We ran PET-OMat-S (machine-learned potential) on LiGaS2 in R3m and found that its heat of formation is -0.9 eV per atom. When ordered Zr1.5Ti0.5N in Pm is calculated with PET-MAD-S 1.6 (machine-learned potential) (remark: without LO-TO splitting), the highest Γ-point phonon frequency is 532 cm^-1. When Nb2Mo2SSe7 in P3m1 is calculated with GFN1-xTB (tight binding) (remark: without LO-TO splitting), the highest Γ-point phonon frequency is 348 cm^-1. We ran PBE on SbNb2AsO10 in Pm and found that its mean atomic volume is 14 Å³ per atom. We ran bond-order (force field) on wurtzite CdTe ((11-20) in-plane biaxial strain of +2%, no out-of-plane cell relaxation) and found that its E(ε) − E(0) is 6.981 meV atom⁻¹ and its average of the two in-plane principal stresses (tension taken as positive) is 1.567 GPa. When HfSnO4 in Pmmm is calculated with PBEsol, the heat of formation is -2.7 eV per atom. We ran PBEsol on ordered Si0.5Sn0.5 in P63mc and found that its isotropic aggregate VS is 2.884 km s⁻¹ and its Debye temperature from elastic constants is 317.9 K. We ran PBEsol on Fe2IrPtNi4 in Pmm2 and found that its net magnetization is 1.1 Bohr magnetons per atom. We ran SevenNet-l3i5 (machine-learned potential) on ZrMoN2 in P-3m1 and found that its heat of formation is -0.8 eV per atom. When AlB2-type YB2 in P6/mmm is calculated with PBEsol, the heat of formation is -0.6 eV per atom. We ran MACE-MPA-0 (machine-learned potential) on TiSn3S8 in R-3m and found that its Hill shear modulus is 26.60 GPa, its E_VRH is 67.39 GPa, its C11 is 91.14 GPa, its C12 is 30.48 GPa, its C13 is 25.71 GPa and its C33 is 88.07 GPa. When SiGe5N8 in Pm (+1.5% biaxial strain in the (010) plane, other dimensions held) is calculated with BLYP, the average electron effective mass is 0.28 m0. In experiments on Ru (P63/mmc), the volume is 13.55 Å³/atom (diffraction). We ran r²SCAN on face-centered cubic Ru and found that its mean atomic volume is 14 Å³ per atom. When Li2NbBiO6 in R3 is calculated with B3LYP, the calculated band gap is 3.2 eV. We ran PBE on rhombohedral LaFeO3 in R-3c (at 4 GPa) (remark: doubtful) and found that its average electron effective mass is 1.69 m0. When CsRbZrF6 in P-3m1 (P-3m1 order with 100% unlike pairs) is calculated with PBEsol, the heat of formation is -3.4 eV per atom. When WHf3O8 in Cmmm is calculated with PBE (remark: doubtful: it includes the strain energy of another functional's geometry), the heat of formation is -2.9 eV per atom. We ran optB88-vdW on beta-BiI ((100) in-plane biaxial strain of +1%) and found that its E(ε) − E(0) is 0.854 meV atom⁻¹ and its average of the two in-plane principal stresses (tension taken as positive) is 0.319 GPa. When LiLaAg4Ge4 in P4mm is calculated with r²SCAN, the calculated band gap is 0.0 eV. When KSbS2 in C2/c (+3.38% shear strain between [001] and [010]) is calculated with PBEsol, the average electron effective mass is 0.45 m0. When BeSc2P2S in P-6m2 (at 3 GPa) is calculated with r²SCAN, the length of lattice vector a is 3.794 Å, the c-axis length is 9.857 Å, the mass per unit volume is 2.607 g cm⁻³, the average nearest-neighbor distance ⟨dNN⟩ is 2.285 Å, the d_min(Sc–first shell) is 2.533 Å and the longest center-to-vertex distance in the Sc coordination polyhedron is 2.772 Å. We ran PBEsol on Sr2CaF6 in Immm (at 15 GPa) and found that its length of lattice vector a is 3.809 Å, its b lattice parameter is 5.407 Å, its c-axis length is 11.39 Å, its mass per unit volume is 4.659 g cm⁻³, its average nearest-neighbor distance ⟨dNN⟩ is 2.286 Å and its d_min(F–first shell) is 2.256 Å. We ran PBEsol on Cu2CdZnO4 in Pm and found that its heat of formation is -0.8 eV per atom. We ran LDA on theta-Al2O3 in C2/m (-0.8% [010] uniaxial strain) and found that its longest center-to-vertex distance in the O coordination polyhedron is 1.973 Å and its mean transverse strain ε_trans is 0.185 %. When ordered PtGe0.375Si0.625 in Pm is calculated with LDA, the d_min(Ge–first shell) is 2.479 Å and the longest center-to-vertex distance in the Ge coordination polyhedron is 2.918 Å. We ran PET-OMat-S (machine-learned potential) on TaNbCo4 in P-6m2 and found that its lowest optical-branch frequency at the BZ center (negative for an imaginary mode) is 42.04 cm^-1. When NaEuZn2 in P4/mmm is calculated with PBE, the mean atomic volume is 25 Å³ per atom. We ran PBEsol on SrCdZnAs2 in P3m1 ((0001) in-plane biaxial strain of +3%) (remark: without LO-TO splitting) and found that its highest Γ-point phonon frequency is 176 cm^-1. When a free-standing 2D crystal of Hf2ZrS4Se2 (+3.2% uniaxial strain along the shortest lattice vector) is calculated with GLLB-SC, the calculated minimum direct band gap is 2.369 eV. When Mn3FePd3Ni in Imm2 (-3% uniaxial strain along [100]) is calculated with PET-OMat-S (machine-learned potential) (remark: not the ground state), the mean atomic volume is 14 Å³ per atom. When CdHgZn3Te5 in Cc is calculated with PET-OMAD-S (machine-learned potential), the isotropic aggregate VS is 1.705 km s⁻¹ and the Debye temperature from elastic constants is 182.1 K. Experiment gives unstrained BaTiO3 (trigonal perovskite, R3m) a static permittivity of 500 (173 to 203 K, approximate, below 100 MHz). When rhombohedral BaTiO3 in R3m (-2% [0001] uniaxial strain) is calculated with PBE, the static εr is 40.